Formula, Space group, System, Method, Remark, Result, lab value
AgHgPS3, Cc, -, mBJ, -, hole mass (harmonic mean over directions) 1.539 m_e, -
Ti2CrCN2, P-3m1, under biaxial strain of -1.5% in the (11-20) plane, PET-OMat-S (machine-learned potential), -, "energy relative to the unstrained cell 7.047 meV/atom; mean in-plane stress, positive in tension -8.095 GPa", -
wurtzite AlAs, -, at the lattice parameters of GaAs, DFT-PBEsol, without LO-TO splitting, highest zone-center phonon 361 cm-1, "unstrained AlAs (zinc blende, F-43m): highest zone-centre phonon = 363 cm⁻¹ (Raman)"
rhombohedral Al4C3, -, -, SCAN, -, volume 11.4 Å³/atom, volume = 11.42 Å³/atom (diffraction)
Mg2GeSiN4, Pc, +0.8% uniaxial strain along [100], DFT-PBEsol, -, electron effective mass 0.30 m_e, -
NaLiNb2S6, R3, -, DFT-PBE, doubtful: the cell is unstable against strain in DFT, elastic constant C11 76.15 GPa; elastic constant C12 37.70 GPa; elastic constant C13 28.62 GPa; elastic constant C33 64.28 GPa; elastic constant C44 -0.35 GPa, -
YAP (YAlO3), -, +1% uniaxial deformation along [001], DFT-PBEsol, -, lattice constant a 5.313 Å; lattice constant b 7.343 Å; lattice constant c 5.214 Å; density 5.351 g/cm³; mean distance to the nearest neighbour 1.973 Å; shortest distance from Y to its first shell of neighbours 2.248 Å, "YAlO3 (orthorhombic, Pnma): density = 5.35 g/cm³ (single crystal, undoped); YAlO3 (perovskite, Pnma): a = 3.68 Å (pseudocubic one-formula cell, on the paper's own axes)"
CuPSe2, R3m, -, SevenNet-0 (machine-learned potential), without LO-TO splitting, highest zone-center phonon 324 cm-1, -